hexagonal Laves phase ScOs2; RPBE; heat of formation -0.4 eV atom⁻¹
RbSn2Br5 [I4/mcm, No. 140]; vdW-DF2; heat of formation -1.1 eV atom⁻¹
AuI [P42/ncm, No. 138]; revTPSS; heat of formation 0.1 eV atom⁻¹ [measured: formation enthalpy = 0.84 kJ/mol, or 0.00435 eV/atom (298 K)]
SnNb2O6 [C2/c, No. 15]; r²SCAN, corrected for spin-orbit coupling; heat of formation -2.6 eV atom⁻¹
L12 LuPt3 [Pm-3m]; PET-OMat (a learned potential that was trained on PBE), at its own relaxed structure and not DFT's; heat of formation -1.1 eV atom⁻¹
Cd12Ge17B8O58 [P-4, No. 81]; LDA; heat of formation -2.0 eV atom⁻¹
NbAu2 [P6/mmm, No. 191]; revPBE+D3; heat of formation -0.2 eV atom⁻¹
tetragonal KCuF3 [I4/mcm, No. 140]; r²SCAN+D4; heat of formation -2.4 eV atom⁻¹
Pb3O4 [P42/mbc, No. 135]; r²SCAN+D3; heat of formation -1.2 eV atom⁻¹ [measured: formation enthalpy = -172.4 kcal/mol, or -1.068 eV/atom (291 K)]
Sr2CuO2Cl2 [I4/mmm]; HSE06+D3; heat of formation -2.4 eV atom⁻¹
alpha-K2Hg3Sn2S8; PBEsol; heat of formation -0.5 eV atom⁻¹
Sr2CaWO6 [P21/c, No. 14]; r²SCAN+D3; heat of formation -3.1 eV atom⁻¹
δ-Ni2Si; rVV10; heat of formation -0.5 eV atom⁻¹ [measured: formation enthalpy = -34.1 kcal/mol (orthorhombic, 298 K)]
MgCu2-type HfMo2; SCAN; heat of formation -0.1 eV atom⁻¹ [measured: formation enthalpy = -19.2 kJ/mol (powder, high-temperature direct synthesis calorimetry)]
tetragonal TlS [I4/mcm, No. 140]; HSEsol; heat of formation -0.3 eV atom⁻¹ [measured: formation enthalpy = -52.72 kJ/mol (298 K)]
GdIn3 [Pm-3m]; r²SCAN+rVV10; heat of formation -0.5 eV atom⁻¹
Th3Si2 [P4/mbm, No. 127]; RPBE; heat of formation -0.7 eV atom⁻¹ [measured: formation enthalpy = -279.6 kJ/mol, or -0.5796 eV/atom (298 K)]
Na2MoO4 [Fd-3m, No. 227]; r²SCAN; heat of formation -2.2 eV atom⁻¹ [measured: formation enthalpy = -1467.7 kJ/mol]
KPb2Cl5 [P21/c, No. 14]; r²SCAN-L (remark: it relaxed far from the starting structure); heat of formation -1.6 eV atom⁻¹
scheelite-type SrMoO4 [I41/a]; HSE06; heat of formation -2.6 eV atom⁻¹ [measured: formation enthalpy = -370 kcal/mol (298 K)]
LaNiC2 [Amm2, No. 38]; revPBE; heat of formation -0.2 eV atom⁻¹
A15-type V3Ge; HSE06+D3; heat of formation -0.5 eV atom⁻¹ [measured: formation enthalpy = -0.3659 eV/atom (cubic, 298 K)]
Ba2YTaO6 [Fm-3m]; HSE06; heat of formation -3.3 eV atom⁻¹
K3Ta2AsS11 [Cc, No. 9]; r²SCANh; heat of formation -1.0 eV atom⁻¹
Hf3Si2 [P4/mbm, No. 127]; PBEsol; heat of formation -0.9 eV atom⁻¹
Cs2HfF6 [P-3m1, No. 164]; LAK; heat of formation -3.8 eV atom⁻¹
orthorhombic perovskite NaMgF3; rVV10; heat of formation -3.4 eV atom⁻¹ [measured: formation enthalpy = -1716 kJ/mol (298 K)]
cotunnite-type ThS2; r²SCAN+rVV10; heat of formation -2.3 eV atom⁻¹ [measured: formation enthalpy = -626 kJ/mol (298.15 K)]
defect chalcopyrite HgIn2Te4; BEEF-vdW; heat of formation -0.3 eV atom⁻¹
chalcopyrite AgGaS2 [I-42d]; PBE+D3; heat of formation -0.5 eV atom⁻¹ [measured: formation enthalpy = -302.8 kJ/mol (298 K, EMF)]
clathrate-I Ba4Au3Ge20; r²SCAN, corrected for spin-orbit coupling; heat of formation -0.4 eV atom⁻¹
LiEuPSe4 [Ama2, No. 40]; rVV10; heat of formation -0.9 eV atom⁻¹